{"formula": "orthorhombic BaSi6N8O", "sg": "Imm2, orthorhombic", "case": "-2.4% biaxial strain in the (001) plane", "xc": "DFT (PBEsol)", "remark": "without LO-TO splitting", "highest zone-center phonon frequency [cm⁻¹]": 1179}
{"formula": "trigonal Cd5HgZn2S8", "sg": "P3m1, trigonal", "xc": "MS0", "remark": "doubtful: it includes the strain energy of another functional's geometry", "formation energy [eV per atom]": -0.6}
{"formula": "triclinic HfTa2Nb2", "sg": "P-1, triclinic", "xc": "PBEsol+DMFT", "largest lasting moment of a d shell in the paramagnet [μB]": 0.146, "largest instantaneous moment of a d shell [μB]": 1.738, "mass enhancement of the quasiparticles": 1.050}
{"formula": "orthorhombic CaAuAg", "sg": "Imma, orthorhombic", "case": "on the lattice of CaRhAg", "xc": "hybrid DFT (HSE06)", "density of states within about 0.2 eV of the Fermi level [states/eV per atom]": 0.440}
{"formula": "CdY2ScN", "sg": "P4/mmm", "xc": "PET-OMAD-S (machine-learned potential)", "shear modulus (Hill average) [GPa]": 63.56, "Young's modulus (Hill average) [GPa]": 154.8, "elastic constant C11 [GPa]": 167.0, "elastic constant C12 [GPa]": 41.64, "elastic constant C13 [GPa]": 56.17, "elastic constant C33 [GPa]": 184.5}
{"formula": "CaPt3B", "sg": "P4mm", "xc": "DFT (PBEsol)", "resistivity at 300 K [μΩ cm]": 23}
{"formula": "tetragonal ScZrTaO6", "sg": "P4_2nm, tetragonal", "case": "+1.2% biaxial strain in the (001) plane", "xc": "hybrid DFT (HSE06)", "theoretical smallest direct gap [eV]": 5.034, "energy relative to the unstrained cell [meV/atom]": 3.917, "mean in-plane stress, positive in tension [GPa]": 4.244}
{"formula": "trigonal InAl3Sb4", "sg": "P3m1, trigonal", "xc": "DFT (PBEsol)", "lattice constant a [Å]": 4.409, "lattice constant c [Å]": 14.53, "density [g/cm³]": 4.636, "mean distance to the nearest neighbour [Å]": 2.690}
{"formula": "hexagonal PtZn2Ge", "sg": "P6_3/mmc, hexagonal", "xc": "BEEF-vdW", "density of states within about 0.2 eV of the Fermi level [states/eV per atom]": 0.187}
{"formula": "rhombohedral BaAg2Zn", "sg": "R-3m, rhombohedral", "xc": "DFT (PBEsol)", "bulk modulus [GPa]": 44}
{"formula": "Ba3SrC8", "sg": "C2", "case": "+5.4% shear strain between [100] and [010]", "xc": "hybrid DFT (HSE06)", "theoretical band gap [eV]": 3.4}
{"formula": "alpha-AlH3", "xc": "DFT (r2SCAN)", "volume [Å³ per atom]": 8, "measured": "AlH3 (Pnnm): volume = 9.52 Å³/atom (293 K, diffraction)"}
{"formula": "tetragonal MgAu2O4", "sg": "I4_1/a, tetragonal", "xc": "DFT (r2SCAN)", "remark": "doubtful: two programs disagree under PBEsol", "theoretical band gap [eV]": 1.9}
{"formula": "rhombohedral In5As4Sb", "sg": "R3m, rhombohedral", "xc": "LAK", "remark": "doubtful: it includes the strain energy of another functional's geometry", "formation energy [eV per atom]": -0.4}
{"formula": "In", "sg": "I4/mmm", "xc": "r²SCAN+SOC", "resistivity times mean free path, ρλ (in the basal plane) [10⁻¹⁶ Ω m²]": 7.889, "resistivity times mean free path, ρλ (along c) [10⁻¹⁶ Ω m²]": 6.997}
{"formula": "SrCAs2", "sg": "R-3m", "xc": "DFT (PBEsol)", "elastic constant C44 [GPa]": -1.38}
{"formula": "cubic V4FeW3", "sg": "Im-3m, cubic", "case": "+5.4% shear strain between [110] and [001]", "xc": "hybrid DFT (HSE06)", "theoretical band gap [eV]": 0.0}
{"formula": "trigonal Pb5SnTe6", "sg": "P-3m1, trigonal", "xc": "hybrid DFT (HSE06)", "formation energy [eV per atom]": -0.4}
{"formula": "monoclinic Y4S2TeSeH4", "sg": "C2/m, monoclinic", "xc": "DFT (r2SCAN)", "density [g/cm³]": 5.227, "mean distance to the nearest neighbour [Å]": 2.444, "lattice constant a [Å]": 17.01, "lattice constant b [Å]": 3.839, "lattice constant c [Å]": 6.663, "β of the conventional cell [°]": 113.0}
{"formula": "hexagonal YAuSi", "sg": "P-62m, hexagonal", "xc": "PET-OMat-S (machine-learned potential)", "remark": "without LO-TO splitting", "highest zone-center phonon frequency [cm⁻¹]": 281}
{"formula": "Sc3Pb", "sg": "P63/mmc", "xc": "PET-OMat-S (machine-learned potential)", "elastic constant C44 [GPa]": 38.07, "Poisson's ratio (Hill average)": 0.258, "longitudinal speed of sound in a polycrystal [km/s]": 4.104, "transverse speed of sound in a polycrystal [km/s]": 2.344, "elastic Debye temperature [K]": 269.6}
{"formula": "Mg2Si", "sg": "Fm-3m", "case": "-1% biaxial strain in the (001) plane", "xc": "DFT (r2SCAN)", "energy relative to the unstrained cell [meV/atom]": 1.944, "mean in-plane stress, positive in tension [GPa]": -1.497}
{"formula": "monoclinic NaGaSTe", "sg": "Cc, monoclinic", "xc": "MACE-MPA-0+D3(BJ) (machine-learned potential)", "remark": "doubtful: it relaxed to a cell whose proportions differ from the given one's by over 8%", "lowest optical phonon at the zone centre (negative if imaginary) [cm⁻¹]": 51.15}
{"formula": "La2ZnHgHf2As6", "sg": "Pm", "xc": "hybrid DFT (HSE06)", "theoretical band gap [eV]": 0.0}
{"formula": "trigonal TaPtS3Se", "sg": "P3m1, trigonal", "xc": "DFT (PBEsol)", "remark": "doubtful: it includes the strain energy of another functional's geometry", "formation energy [eV per atom]": -0.7}
{"formula": "tetragonal Sr2Y", "sg": "I4/mmm, tetragonal", "xc": "hybrid DFT (HSE06)", "remark": "doubtful: it includes the strain energy of another functional's geometry", "formation energy [eV per atom]": 0.2}
{"formula": "tetragonal LiAg4Cl5", "sg": "I4/m, tetragonal", "xc": "DFT (r2SCAN)", "mean electron effective mass [electron masses]": 0.32}
{"formula": "orthorhombic Zn2SiO4", "sg": "Imma, orthorhombic", "xc": "DFT (r2SCAN)", "remark": "without LO-TO splitting", "highest zone-center phonon frequency [cm⁻¹]": 767}
{"formula": "tetragonal Cu2ZnSnS4", "sg": "I-4, tetragonal", "case": "-4.5% uniaxial strain along [001]", "xc": "DFT (PBEsol)", "volume [Å³ per atom]": 19, "measured": "unstrained Cu2ZnSnS4 (I-4): volume = 20.02 Å³/atom (293 K, diffraction)"}
{"formula": "tetragonal CaCuPtSi2", "sg": "I-4m2, tetragonal", "case": "+1.2% biaxial strain in the (001) plane", "xc": "PET-OMAD-S (machine-learned potential)", "remark": "without LO-TO splitting", "highest zone-center phonon frequency [cm⁻¹]": 400}
{"formula": "rhombohedral Cd5Se2Te3", "sg": "R3m, rhombohedral", "xc": "AM05", "volume [Å³ per atom]": 32}
{"formula": "trigonal BaMg2SbBi", "sg": "P3m1, trigonal", "xc": "PET-OMAD-S (machine-learned potential)", "elastic constant C44 [GPa]": 25.14, "Poisson's ratio (Hill average)": 0.245, "longitudinal speed of sound in a polycrystal [km/s]": 3.504, "transverse speed of sound in a polycrystal [km/s]": 2.035, "elastic Debye temperature [K]": 210.7}